Computed values

| Compound | Symmetry | System | Functional | Remark | Result | measured |
|---|---|---|---|---|---|---|
| 2H-InAs | - | - | HSE06 with spin-orbit coupling | - | calculated energy band gap 0.3 eV | InAs (wurtzite, P63mc): band gap 0.44 eV (nanostructure, 300 K, polarized photocurrent spectroscopy) |
| Zr$_3$W(P$_2$O$_7$)$_4$ | P1, no. 1 | - | DFT-r2SCAN | - | formation enthalpy -2.7 eV/atom | - |
| Hf$_5$ZrN$_5$ | C2/m, no. 12 | interstitial fluorine (F$_{\mathrm{i}}$) | DFT-r2SCAN | with one N atom pushed out of its site, with the framework broken | binding energy E$_b$ of one inserted F atom 2.40 eV | - |
| HoCuAl | P$\bar{6}$2m, no. 189 | - | DFT-r2SCAN | - | bulk modulus B$_0$ 92 GPa | - |
| CdIn$_2$GeAs$_4$(102) surface | I$\bar{4}$2m, no. 121 | - | DFT-r2SCAN | on (102), O next to In, H to As | r2SCAN activation energy for dissociation of adsorbed H$_2$O 0.72 eV; H$_2$O dissociated-state energy with the fragments next to each other (r2SCAN meta-GGA) -0.28 eV; transition-state energy E$_{TS}$ for dissociative adsorption of H$_2$O (r²SCAN) -0.079 eV | - |
| spinel Lu$_2$MgSe$_4$ | - | - | DFT-r2SCAN | - | formation enthalpy -1.9 eV/atom | - |
| Er$_2$CuAl | P4/mmm, no. 123 | - | r2SCAN+rVV10 | - | bulk modulus B$_0$ 76 GPa | - |
| TiVC$_2$ | R$\bar{3}$m, no. 166 | neutral missing carbon atom (Va$_{\mathrm{C}}$) | DFT-r2SCAN | - | net magnetic moment of the vacancy supercell relative to the pristine supercell 0.00 μB | - |
| Rb$_3$AuSn$_4$(110) surface | Pmmn, no. 59 | - | DFT-r2SCAN | may be polar | surface formation energy 0.2 J m-2 | - |
| ordered Ga$_{0.25}$Al$_{1.75}$O$_3$ | R$\bar{3}$, no. 148 | - | r2SCAN (on a learned potential's structures, which DFT didn't relax again where its forces were small, with any size correction from that potential's own relaxations) | - | oxygen vacancy migration energy for three-dimensional diffusion 1.85 eV | - |
| Ba15SrHf4Ti12O48 | R3m | - | DFT-HSE06 | - | calculated energy band gap 4.3 eV | - |
| DyRhBi | P$\bar{6}$2m, no. 189 | - | DFT-r2SCAN | - | formation enthalpy -0.8 eV/atom | - |
| β-SiB$_3$ | - | ruthenium substituting for silicon (Ru$_{\mathrm{Si}}$) | the study of a defect (r2SCAN, against HSE06's band edges) | - | energy of formation of the defect with the Fermi energy at the gap centre, in the growth limit that favours it 2.89 eV | - |
| La11In8Ga12VO48 | C2 | - | r2SCANh | the magnetic order is undecided | magnetization M 0.0 Bohr magnetons per atom | - |
| Li$_2$ReBr$_6$ | C2/m, no. 12 | - | r2SCAN+rVV10 | - | mass density 4.92 g cm⁻³; energy above the lowest-energy combination of other phases -36 meV/atom; E$_{coh}$ 3.26 eV/atom | - |
| SrHf(AsO$_4$)$_2$ | C2/m, no. 12 | - | r2SCAN, with faces that a learned potential relaxed and DFT didn't | - | formation energy of a 5 nm nanoparticle from MLIP-relaxed slabs (no DFT relaxation) -2.287 eV/atom | - |
| Tb$_2$NiRh$_2$(021) surface | Cmce, no. 64 | no spin | DFT-r2SCAN | - | work function Φ 2.6 eV | - |
| LaTiSbO$_6$ | P312, no. 149 | - | r2SCAN, harmonic | - | lowest zone-center optical phonon frequency from r2SCAN (imaginary modes shown as negative) 109 1/cm; r2SCAN wavenumber of the highest optical mode at Γ excluding the non-analytical term 680 1/cm; lowest r2SCAN vibrational frequency among modes that double the unit cell (negative for an imaginary mode) 15 1/cm; softest unstable phonon frequency calculated with the r2SCAN functional (negative, or 0 if there is none) 0 1/cm; maximum phonon energy ħω_max (r²SCAN) 714 1/cm; ⟨ω$_{ph}$⟩ (r2SCAN) 363 1/cm | - |
| Sn24Ge7O36(CO4) | P1 | - | r2SCANh | - | calculated energy band gap 2.4 eV | - |
| Ti5SiSb2 | I4/mcm | - | DFT-r2SCAN | - | mass density 6.14 g cm⁻³; energy above the lowest-energy combination of other phases -35 meV/atom; E$_{coh}$ 4.85 eV/atom; N(E$_F$) 0.79 per eV per atom | - |
| Y$_2$Cu$_7$(0001) surface | R$\bar{3}$m, no. 166 | - | DFT-r2SCAN | - | r2SCAN E$_{ad}$(H$_2$O) -0.98 eV; r2SCAN E$_{ad}$(NH$_3$) -1.04 eV; H$_2$O adsorption energy minus NH$_3$ adsorption energy with the r2SCAN meta-GGA functional 0.061 eV | - |
| Ag2BeGeTe4 | I-4 | - | r2SCAN+rVV10 | - | magnetization M 0.0 Bohr magnetons per atom | - |
| Rb$_3$InSb$_2$ | Ibam, no. 72 | - | G₀W₀@r2SCAN (with r2SCAN's spin-orbit coupling added) | - | calculated direct bandgap E$_g$,dir (G0W0 with SOC) 1.44 eV; calculated G0W0+SOC direct–fundamental gap difference 0.02 eV | - |
| Y$_2$Mo$_2$C$_3$ | C2/m, no. 12 | - | DFT-r2SCAN | - | formation enthalpy -0.4 eV/atom | - |